[rVV10] SnHgSe2 (space group P-6m2, #187) (remark: without LO-TO splitting): highest optical phonon frequency at Γ = 172 cm⁻¹
[r²SCAN] 2H-copper indium oxide (space group P63/mmc, #194) (remark: without LO-TO splitting): highest optical phonon frequency at Γ = 724 cm⁻¹ [expt.: CuInO2 (3-layer polytype, R-3m): highest zone-centre phonon = 678 cm⁻¹ (powder, Raman)]
[GGA-PBEsol] MoRu (space group P-6m2, #187), -1.2% (0001) biaxial strain (remark: without LO-TO splitting): highest optical phonon frequency at Γ = 164 cm⁻¹
[PET-MAD-S 1.6 (machine-learned potential)] Al2NP (space group P3m1, #156), +2% biaxial strain in (0001), no Poisson relaxation (remark: without LO-TO splitting): highest optical phonon frequency at Γ = 647 cm⁻¹
[GGA-PBEsol] CSi5N8 (space group F-43m) (remark: without LO-TO splitting): highest optical phonon frequency at Γ = 1049 cm⁻¹
[GGA-PBEsol] ordered Si0.5Ge0.5 (space group P3m1, #156), +1% (0001) biaxial strain (remark: without LO-TO splitting): highest optical phonon frequency at Γ = 472 cm⁻¹ [expt.: Si0.5Ge0.5 (diamond-type random alloy, Fd-3m): highest zone-centre phonon = 490 cm⁻¹ (film, 300 K, Raman scattering)]
[PET-OMat-S (machine-learned potential)] SrAg2As2 (space group P4/nmm) (remark: without LO-TO splitting): highest optical phonon frequency at Γ = 199 cm⁻¹
[Stillinger-Weber (force field)] WS2, sheet, +1% uniaxial strain in its plane, at right angles to a shortest lattice vector (remark: without LO-TO splitting): highest optical phonon frequency at Γ = 486 cm⁻¹
[CHGNet 0.3.0 (machine-learned potential)] wurtzite HgSe (space group P63mc) (remark: without LO-TO splitting): highest optical phonon frequency at Γ = 147 cm⁻¹ [expt.: HgSe (F-43m): highest zone-centre phonon = 133 cm⁻¹ (90 K, Raman scattering)]
[GGA-PBEsol] TaNbN2 (space group Imm2) (remark: without LO-TO splitting): highest optical phonon frequency at Γ = 595 cm⁻¹
[MACE-MPA-0 (machine-learned potential)] ZnCdGa4O8 (space group F-43m, #216) (remark: without LO-TO splitting): highest optical phonon frequency at Γ = 701 cm⁻¹
[GGA-PBE] potarite (PdHg) (space group P4/mmm, #123), +3% (001) biaxial strain (remark: without LO-TO splitting): highest optical phonon frequency at Γ = 143 cm⁻¹